Calculated properties

Experimentally, Be3Mn4O12SSi3 (P-43n) has a = 8.294 Å (helvine).
Q: What does optB88-vdW give for helvine (Be3Mn4O12SSi3)?
A: The length of lattice vector a is 8.278 Å.

When CeO2 (Fm-3m) is measured, a = 5.411 Å (cerianite).
Q: What does BEEF-vdW give for ceria (CeO2) (Fm-3m, cubic)?
A: The length of lattice vector a is 5.503 Å.

Task: estimate the optB88-vdW result for strontium magnesium fluoride (SrMgF4) (P21, monoclinic).
Answer: length of lattice vector a 7.510 Å, b-axis lattice constant 16.990 Å, c-axis length 7.831 Å and β 104.97 °

As measured, Li2WO4 (R-3) has a = 14.361 Å (trigonal, 300 K, powder XRD).
Q: What does rVV10 give for lithium tungstate (Li2WO4) (R-3, rhombohedral)?
A: The length of lattice vector a is 14.401 Å and the c-axis length is 9.611 Å.

Task: estimate the HSE06+D3 result for Re4Si7 (Cm).
Answer: length of lattice vector a 22.803 Å, b-axis lattice constant 3.087 Å, c-axis length 8.197 Å and β 92.63 °

Experimentally, Co2MnSi (Fm-3m) has a = 5.654 Å (bulk).
Q: What does r2SCAN meta-GGA give for Heusler Co2MnSi (Fm-3m)?
A: The length of lattice vector a is 5.584 Å.

As measured, KTaO3 (Pm-3m) has a = 3.989 Å (single crystal).
Q: What does BLYP give for KTaO3 (Pm-3m)?
A: The length of lattice vector a is 4.057 Å.

Measurements on LaOs4Sb12 (Im-3) find a = 9.303 Å (X-ray diffraction).
Task: estimate the GGA-PBE result for LaOs4Sb12 (Im-3, cubic).
Answer: length of lattice vector a 9.427 Å

Experiment gives Bi2Rb (Fd-3m) a = 9.586 Å (cubic MgCu2-type Laves phase, time-of-flight neutron powder diffraction).
Q: What does PBE+D3 give for Bi2Rb (Fd-3m, cubic)?
A: The length of lattice vector a is 9.545 Å.

In the lab, Sr5Nb4O15 (P-3c1) shows a = 5.655 Å (powder X-ray diffraction).
Task: estimate the RPBE result for Sr5Nb4O15 (P-3c1).
Answer: length of lattice vector a 5.759 Å and c-axis length 23.531 Å

In the lab, AsS4Tl3 (Pnma) shows a = 8.894, b = 10.855, c = 9.079 Å (diffraction, on the paper's own axes).
Task: estimate the r2SCAN meta-GGA result for fangite (AsS4Tl3).
Answer: length of lattice vector a 9.054 Å, b-axis lattice constant 10.962 Å and c-axis length 9.203 Å

Measurements on C2MgNa2O6 (R-3) find a = 4.942, c = 16.406 Å (eitelite).
Q: What does MS2 give for eitelite C2MgNa2O6?
A: The length of lattice vector a is 4.919 Å and the c-axis length is 16.306 Å.